First-principles data

Formula & Symmetry & Case & Theory & Remark & Result & measured \\
\hline
ZnCd5SeTe5 & Cm & P_{Te} defect (site 1 of 5), 1 out of 15 & DFT (PBEsol) & - & calculated largest eigenvalue gap in the neighborhood of the Fermi level 0.461 eV; calculated E_LUMO − E_HOMO 0.000 eV & - \\
antiferrodistortive strontium titanium oxide & - & - & hybrid DFT (HSE06) & - & calculated largest eigenvalue gap in the neighborhood of the Fermi level 3.323 eV; calculated E_LUMO − E_HOMO 3.323 eV & band gap = 3.26 eV (perovskite, single crystal, 3 K, optical absorption) \\
RbCsBrI & P4/mmm & - & DFT (PBEsol) & - & second-order elastic constant C13 3.25 GPa; second-order elastic constant C33 29.40 GPa; second-order elastic constant C44 2.90 GPa; polycrystalline Poisson's ratio ν (Hill average) 0.297 & - \\
Ga2In2AsSb3 & P3m1 & Se_{As} defect, 1 out of 4 & DFT (r2SCAN) & doubtful & net spin magnetic moment per cell 0.448 μB; maximum site-projected spin moment 0.042 μB & - \\
Ni8PdPtFe2 & P4/mmm & Ni_{Pt}^0 defect, 48-atom host supercell & DFT (PBEsol) & - & density of electronic states g(E) within roughly 0.4 eV on either side of the Fermi level 1.051 states/eV per atom; near-EF spin polarization -47.11 %; net spin magnetic moment per cell 44.92 μB; maximum site-projected spin moment 2.884 μB & - \\
BiSnIn(1 1 0) slab & F-43m & 12.9-Å-thick slab & PET-OMat-S (machine-learned potential) & - & surface energy σ 0.23 J/m2 & - \\
Cu2ScMg & Fm-3m & - & r²SCAN+D3(BJ) & - & density of electronic states g(E) within roughly 0.2 eV on either side of the Fermi level 0.591 states/eV per atom; average electron speed at the Fermi level 5.588 10⁵ m/s & - \\
MgSn4ZnO6 & Cm & sheet, 1 layer & HSE06+D3 & - & ⟨dNN⟩ 2.053 Å; vertical height h between the lowest and highest atoms 2.444 Å; a-axis lattice constant 5.434 Å; b-axis lattice constant 16.15 Å & - \\